Simulation summary

beta-CoGa (P = 6 GPa) was studied in DFT-PBEsol (remark: without LO-TO splitting), where its highest zone-center phonon frequency equals 260 cm-1.

Within DFT-PBEsol, trigonal Hf1 Mo1 N4 Ti2 [P3m1, no. 156] (remark: without LO-TO splitting) is found to have a highest zone-center phonon frequency of 669 cm-1.

Within DFT-r2SCAN, trigonal Ge5 O3 Zr1 [P31m, no. 157] (remark: without LO-TO splitting) is found to have a highest zone-center phonon frequency of 528 cm-1.

AlB2-type ScZn2 was studied in DFT (LDA) (remark: without LO-TO splitting), where its highest zone-center phonon frequency equals 236 cm-1.

Within r2SCAN+D4, orthorhombic N1 O1 P1 [I212121, no. 24] (+0.8% axial strain in the [100] direction) (remark: without LO-TO splitting) is found to have a highest zone-center phonon frequency of 1281 cm-1.

monoclinic Mg1 O6 P2 [C2/m, no. 12] (in the unit cell of MgAs2O6) was studied in DFT-PBEsol (remark: without LO-TO splitting), where its highest zone-center phonon frequency equals 1200 cm-1.

Within PET-OMat-S+D3(BJ) (machine-learned potential), rhombohedral Bi1 Ge1 Te3 [R-3, no. 148] (uniaxial [1-100] strain of +4.5%, laterally clamped) (remark: without LO-TO splitting) is found to have a highest zone-center phonon frequency of 278 cm-1.

Ga4GeO4 [I-4] was studied in SevenNet-l3i5 (machine-learned potential) (remark: without LO-TO splitting), where its highest zone-center phonon frequency equals 391 cm-1.

Within DFT-HSE06, monoclinic Ge1 Ru5 [P2/m, no. 10] (-1% axial strain in the [010] direction) (remark: without LO-TO splitting) is found to have a highest zone-center phonon frequency of 273 cm-1.

Within DFT-r2SCAN, monoclinic Cd1 Hg1 Mg1 S4 Zn1 [Pm, no. 6] (remark: without LO-TO splitting) is found to have a highest zone-center phonon frequency of 352 cm-1.

tetragonal C1 Ca2 Ir1 Zn1 [P4/mmm, no. 123] was studied in PET-OMat-S (machine-learned potential) (remark: without LO-TO splitting), where its highest zone-center phonon frequency equals 763 cm-1.

Within DFT-r2SCAN, CoPt3Al4 [R3] (remark: without LO-TO splitting) is found to have a highest zone-center phonon frequency of 372 cm-1.

tetragonal Ca1 Ga3 Mg1 [I-4m2, no. 119] (in the unit cell of CaZnGa3) was studied in DFT-PBEsol (remark: without LO-TO splitting), where its highest zone-center phonon frequency equals 298 cm-1.

Within DFT-PBEsol, cubic Cu1 Pd1 Sc2 [Fm-3m, no. 225] (remark: without LO-TO splitting) is found to have a highest zone-center phonon frequency of 242 cm-1.

rhombohedral Cu1 Ni1 Ru2 [R-3m, no. 166] was studied in PET-OMat-S (machine-learned potential) (remark: without LO-TO splitting), where its highest zone-center phonon frequency equals 255 cm-1.

Within PET-OMAD-S (machine-learned potential), rhombohedral N1 Zr2 [R-3m, no. 166] (remark: without LO-TO splitting) is found to have a highest zone-center phonon frequency of 541 cm-1.

monoclinic Cl5 F3 Pd2 [Cm, no. 8] was studied in DFT-PBEsol (remark: without LO-TO splitting), where its highest zone-center phonon frequency equals 607 cm-1.

monoclinic Se2 Sn7 Te5 [C2/m, no. 12] was studied in DFT-r2SCAN (remark: doubtful: differences from other cells or methods may come from unequal k-meshes, smearings or other settings; without LO-TO splitting), where its highest zone-center phonon frequency equals 129 cm-1.

Within optPBE-vdW, hexagonal WC [P-6m2, no. 187] (+0.8% axial strain in the [0001] direction) (remark: without LO-TO splitting) is found to have a highest zone-center phonon frequency of 588 cm-1.

Within DFT-PBEsol, rhombohedral Ag1 B1 Pt2 [R3m, no. 160] (remark: without LO-TO splitting) is found to have a highest zone-center phonon frequency of 483 cm-1.

Ga4PAs3 [Pmm2] was studied in DFT-PBEsol (remark: without LO-TO splitting), where its highest zone-center phonon frequency equals 349 cm-1.

Na2MgSiTe4 [I-42m] (on the lattice of Na2MgSiSe4) was studied in DFT-r2SCAN (remark: without LO-TO splitting), where its highest zone-center phonon frequency equals 380 cm-1.

Within MACE-MPA-0+D3(BJ) (machine-learned potential), rhombohedral Ca1 O6 W1 Zn2 [R3, no. 146] (remark: without LO-TO splitting) is found to have a highest zone-center phonon frequency of 791 cm-1.

Within non-SCC DFTB (tight binding), 27R-SiC [R3m] (remark: without LO-TO splitting) is found to have a highest zone-center phonon frequency of 803 cm-1. When SiC (3-layer polytype, F-43m) is measured, the highest zone-centre phonon is 795 cm⁻¹ (Raman).